Formula & Space group & System & Functional & Calculated band gap E_g [eV] & experiment \\
\hline
trigonal ordered Mg₀.₅Zn₀.₅Te & P3m1 & - & HSE06@PBE & 2.3 & - \\
orthorhombic Hf₁₁O₂₄V & Pmm2 & - & HSE06 & 3.1 & - \\
tetragonal ordered Hf₀.₅Ti₀.₅O₂ & I4̄m2 & biaxial ε_∥ = +1.5%, (110) plane & GW (G0W0@PBE) & 4.1 & Hf0.5Ti0.5O2 (orthorhombic, Pbcn): optical gap 3.42 eV (film, as deposited, indirect allowed transition, XPS Hf:Ti 0.48:0.52, optical absorption) \\
hexagonal ordered CuIn₀.₅Ga₀.₅O₂ & P6̄m2 & - & r2SCAN+D4 & 0.8 & - \\
LaMnPO & P4/nmm & at 4 GPa & HSE06 & 1.8 & LaMnPO (P4/nmm) at ambient pressure: band gap 1.0 eV (295 K, infrared transmission) \\
trigonal AuScSeTe & P3m1 & at a pressure of 2 GPa & BLYP & 0.0 & - \\
wurtzite MnN & - & - & WC & 0.0 & - \\
tetragonal CaNb₂O₆Pb & P4/mmm & - & LDA & 0.0 & - \\
orthorhombic As₂GeKNa & Ima2 & - & HSE06@PBE & 1.3 & - \\
tetragonal NiRuSi₄ & P4/mmm & biaxial ε_∥ = -1.5%, (110) plane & PBEsol & 0.0 & - \\
cubic AlAs & F4̄3m & lattice parameters set to AlP values & GW (G0W0@PBE) & 2.0 & unstrained AlAs (F-43m): band gap 2.16 eV (approximate) \\
rhombohedral ordered In₀.₅Al₀.₅ScO₃ & R3 & biaxial ε_∥ = +1%, (0001) plane & HSE06 & 5.3 & - \\
cubic HgO₄S & F4̄3m & - & HSE03 & 3.3 & HgO4S (Pmn21): band gap 4.13 eV (298 K, UV-Vis-NIR transmittance) \\
monoclinic AuCo₂Ge₄Pd & Pm & - & r²SCAN & 0.0 & - \\
monoclinic Cu₂NiPtSi₄ & Pm & - & PBEsol & 0.0 & - \\
trigonal N₃NbTi₂ & P3̄m1 & -1.5% [0001] uniaxial strain & BLYP & 0.0 & - \\
monoclinic ordered Zr₀.₂₅Ti₀.₇₅O₂ & P2/m & biaxial ε_∥ = -1%, (010) plane & HSE06 & 3.5 & - \\
rock-salt ZnTe & Fm-3m & - & PBEsol & 0.0 & ZnTe (F-43m): band gap 2.39 eV (2 K) \\
hexagonal ordered BaCuP₀.₅Sb₀.₅ & P6̄m2 & (0001) plane strained biaxially by +3%, remaining dimensions unchanged & PBE & 0.0 & - \\
CuPt-ordered GaAlAs2 & R3m & - & HSE06@PBE & 1.4 & - \\
orthorhombic ordered Ge₀.₂₅Si₀.₇₅O₂ & Cmmm & - & GW (G0W0@PBE) & 6.6 & - \\
rhombohedral InO₃Sc & R3c & (0001) plane strained biaxially by -4.5%, remaining dimensions unchanged & PBE0 & 5.6 & - \\
monoclinic ordered YTa₀.₅Nb₀.₅O₄ & P2 & - & LDA & 3.4 & - \\
monoclinic ordered Mg₀.₅Zn₀.₅O & Cm & - & HSE06@PBE & 3.7 & Mg0.5Zn0.5O (alloy): band gap 4.5 eV (film, metastable solid solution) \\